Computed values

1. LiCdInTe₃ (space group P1): DFT-HSE06 compression modulus 29 GPa
2. Ca₂IrO₄ (space group Cmmm): SevenNet-0 (machine-learned potential) compression modulus 93 GPa
3. Zr₂Ti₂CuAg (space group P4mm): DFT-HSE06 compression modulus 115 GPa
4. RuNi3Cu2 (space group P3m1): DFT-r2SCAN (remark: doubtful) compression modulus 209 GPa
5. MgAl₂Se₂S₂ (space group C2): PET-OMat-S+D3(BJ) (machine-learned potential) compression modulus 44 GPa
6. RhNi₄Al₅ (space group P4/mmm): MACE-MPA-0 (machine-learned potential) compression modulus 177 GPa
7. In₂Al₂As₃Sb (space group Amm2): DFT-PBEsol compression modulus 58 GPa
8. PdAgO2 (space group P2/m): DFT-r2SCAN compression modulus 135 GPa
9. NiBiTe (space group P3m1): SevenNet-l3i5 (machine-learned potential) compression modulus 42 GPa
10. BaAgGaGe2 (space group I-4m2): PET-MAD-S 1.6 (machine-learned potential) compression modulus 55 GPa
11. MgAgLa4HgSn (space group Pmmm): DFT-HSE06 compression modulus 46 GPa
12. Sc2MnRh3 (space group P-3m1): DFT-PBEsol compression modulus 165 GPa
13. Au13Cu2 (space group P-1): MACE-MPA-0 (machine-learned potential) compression modulus 135 GPa
14. TaNbW₄ (space group P1̄): DFT-r2SCAN compression modulus 273 GPa
15. Tl₂CdGeS₄ (space group I4̄2m): DFT-PBEsol compression modulus 34 GPa
16. Co₆Fe₃Al₂In (space group Immm): MACE-MPA-0 (machine-learned potential) compression modulus 202 GPa
17. MnGaGe (space group P4/nmm): DFT-r2SCAN compression modulus 49 GPa
18. BaSrBiAt (space group R3m): DFT-PBEsol compression modulus 22 GPa
19. V₂WSi₅Ge (space group C2): MACE-MPA-0 (machine-learned potential) compression modulus 230 GPa
20. Ta₅TiFe₂ (space group P4̄m2): EAM (force field) compression modulus 160 GPa
21. NiCuAl₄ (space group P3̄m1): MACE-MPA-0 (machine-learned potential) compression modulus 98 GPa
22. Fe₇Co₂ (space group P3̄m1): DFT-PBEsol compression modulus 212 GPa
23. Mg₃Pd₂Au₄Zn₃ (space group Imm2): DFT-r2SCAN compression modulus 117 GPa
24. Ba₂HgIn (space group Immm): MACE-MPA-0 (machine-learned potential) compression modulus 26 GPa
25. Cr₃Rh₅ (space group Amm2): SevenNet-l3i5 (machine-learned potential) compression modulus 230 GPa
26. TiV₅ (space group Cmmm): MEAM (force field) compression modulus 148 GPa
27. La₉Ga₄ (space group I4/m): SevenNet-l3i5 (machine-learned potential) compression modulus 29 GPa
28. Y₂PdCuAl₄ (space group Amm2): DFT-PBEsol compression modulus 98 GPa
29. Hg2PoTe (space group P4/mmm): DFT-r2SCAN compression modulus 51 GPa
30. lithium niobate-type magnesium metatitanate: rigid-ion Morse (force field) compression modulus 195 GPa [observed: MgTiO3 (R-3): bulk modulus = 161 GPa (single crystal, high-pressure single-crystal X-ray diffraction)]
31. CrFe₄Ir₄ (space group I4/mmm): DFT-PBEsol (remark: doubtful) compression modulus 195 GPa
32. EuGa (space group C2/m): PET-OMat-S (machine-learned potential) compression modulus 35 GPa